| compound | space group | case | observed | functional | result |
|---|---|---|---|---|---|
| orthorhombic Zr3GeO8 | Cmmm, #65 | - | - | PBE | effective mass of electrons 0.69 m_0 |
| galena (PbS) | - | +3.6% shear strain between [001] and [110] | unstrained PbS (Fm-3m): band gap 0.41 eV (powder, diffuse reflectance) | GW (G0W0 from PBE) | computed E_gap 0.5 eV |
| monoclinic ordered Sn0.25Ge0.75Se | Pm, #6 | - | - | LDA | average volume per atom 22 Å3/atom |
| monoclinic SnZnSeTe | Pm, #6 | -3% biaxial strain in the (001) plane | - | revPBE | computed E_gap 0.0 eV |